- elpasolite Cs2AgBiBr6: rVV10 volume per atom 36.8 A^3/atom
- Ba3NiTa2O9 [#164]: r2SCANh volume per atom 13.5 A^3/atom [measured: volume 13.53 Å³/atom (diffraction)]
- α-Nb2C [#62]: r2SCAN+D3 volume per atom 13.9 A^3/atom
- rutile-type CoF2: r2SCAN+D4 volume per atom 11.5 A^3/atom [measured: volume 11.69 Å³/atom (diffraction)]